| crystal | space group | method | remark | average volume per atom [Å³/atom] | lab value |
|---|---|---|---|---|---|
| CaFeF6 | R-3 | PBEsol | doubtful: two programs disagree under PBEsol | 15.5 | - |
| fluorite-type radium fluoride | - | r2SCAN+SOC | - | 21.7 | volume 21.65 Å³/atom (diffraction) |